Calculated properties

At the TPSS level, TaV<sub>5</sub> (space group Cmmm, no. 65) shows a mean atomic volume of 14.0 Å3/atom.

According to DFT (PBEsol), Cs3RbPb4Br12 (space group Pm) has a formation enthalpy of -1.42 eV per atom.

At the HSE06+D3(BJ) level, vanadium pentoxide (V<sub>2</sub>O<sub>5</sub>) (space group P-1, no. 2) (-1% uniaxial deformation along [100]) (remark: without LO-TO splitting) shows a maximum zone-center phonon frequency (no LO-TO splitting) of 1096 1/cm. As measured, unstrained V2O5 (layered V2O5 (PDF 41-1426), Pmmn) has a highest zone-centre phonon of 996 cm⁻¹ (powder, operando Raman spectroscopy).

At the HISS+SOC level, Ba<sub>2</sub>Al<sub>4</sub>Si<sub>3</sub>Ge (space group P-4m2, no. 115) shows a mean atomic volume of 21.9 Å3/atom.

At the r2SCAN meta-GGA level, Hf<sub>5</sub>FeS<sub>6</sub> (space group P-31m, no. 162) (remark: not the ground state) shows a mean atomic volume of 16.7 Å3/atom.

According to r2SCAN meta-GGA, Sr<sub>2</sub>MnZnO<sub>2</sub>Se<sub>2</sub> (space group Cm, no. 8) has a maximum phonon frequency at Γ (simulation cell) of 613.2 1/cm and a highest spin moment of any atom of 3.903 μ_B.

According to rev-vdW-DF2, zirconium monogermanide (ZrGe) (space group P2<sub>1</sub>/m, no. 11) has a density of states N(E) averaged over approximately E<sub>F</sub> ± 0.4 eV of 0.380 states/eV per atom.

At the DFT (PBEsol) level, Ca<sub>2</sub>ThS<sub>4</sub> (space group Cmmm, no. 65) (remark: doubtful) shows a harmonic mean of the directional hole effective masses of 1.305 m_0.

According to RS-DDH, CdI2-type nickel dioxide (under +1.5% shear between [11-20] and [0001]) has a computed min. direct gap of 2.533 eV.

According to B1WC, nitrogen (N) (space group Cmcm, no. 63) (+1.5% uniaxial deformation along [010]) has a computed VBM–CBM gap of 9.24 eV. Experiment gives N2 (Pa-3) an optical gap of 8.5 eV (film, 6 K, VUV absorption).

At the DFT-LDA level, Mg2Cd4TeSSe4 (space group C2/m) (remark: doubtful: it includes the strain energy of another functional's geometry) shows a mixing energy relative to MgCd<sub>2</sub>SSe<sub>2</sub> and MgCd<sub>2</sub>TeSe<sub>2</sub> in the Immm structure of 2.667 meV atom⁻¹.

According to rVV10, Ti<sub>4</sub>AsPS<sub>4</sub> (space group P2/m, no. 10) has a formation enthalpy of -1.21 eV per atom.

At the PET-OMat-S+D3(BJ) (machine-learned potential) level, In5P4As (space group Imm2) shows a formation enthalpy of -0.18 eV per atom.

According to HSE06 hybrid DFT, BaAl2O4 (space group P6322) (+0.75% uniaxial strain along [1-100]) has a lowest zone-center optical phonon frequency (negative if imaginary) of 38.50 1/cm.

At the HSE06 hybrid DFT level, Mg<sub>5</sub>S<sub>4</sub>Se (space group R3m, no. 160) shows a computed min. direct gap of 3.727 eV.

According to r2SCAN meta-GGA, Cs4Zn2SnSi (space group Amm2) (remark: without LO-TO splitting) has a maximum zone-center phonon frequency (no LO-TO splitting) of 336 1/cm.